L12 YPd3 (Pm-3m): calculated and measured properties

### Formation energy
| source | value | notes |
|---|---|---|
| HSE06 | -1.021 eV/atom | calculated |
| LAK | -0.791 eV/atom | calculated |
| PBE0 | -1.049 eV/atom | calculated |
| r2SCAN | -0.883 eV/atom | calculated |
| LDA | -0.892 eV/atom | calculated |
| r²SCAN+D3 | -0.892 eV/atom | calculated |
| r²SCAN+SOC | -0.893 eV/atom | calculated |
| HSE06+D3 | -1.07 eV/atom | calculated |
| MS2 | -0.82 eV/atom | calculated |
| vdW-DF2 | -0.92 eV/atom | calculated |
| vdW-DF3-opt2 | -0.897 eV/atom | calculated |
| PBEsol | -0.862 eV/atom | calculated |
| optB86b-vdW | -0.892 eV/atom | calculated |
| r²SCAN+rVV10 | -0.889 eV/atom | calculated |
| expt. | -316 kJ/mol, or -0.819 eV per atom | formation enthalpy, give or take 0.067, by direct synthesis calorimetry |

### Band gap
| source | value | notes |
|---|---|---|
| LDA | 0.00 eV | calculated |
| rev-vdW-DF2 | 0.00 eV | calculated |
| HSE06 | 0.00 eV | calculated |
| SCAN | 0.00 eV | calculated |
| PBEsol | 0.00 eV | calculated |
| r²SCAN+rVV10 | 0.00 eV | calculated |
| WC | 0.00 eV | calculated |
| r²SCAN+SOC | 0.00 eV | calculated |
| MS1 | 0.00 eV | calculated |
| r2SCAN | 0.00 eV | calculated |
| LDA+SOC | 0.00 eV | calculated |
| PBE | 0.00 eV | calculated |
| sX-LDA | 0.00 eV | calculated |
| AM05 | 0.00 eV | calculated |
| expt. | 0 eV | a metal, no gap |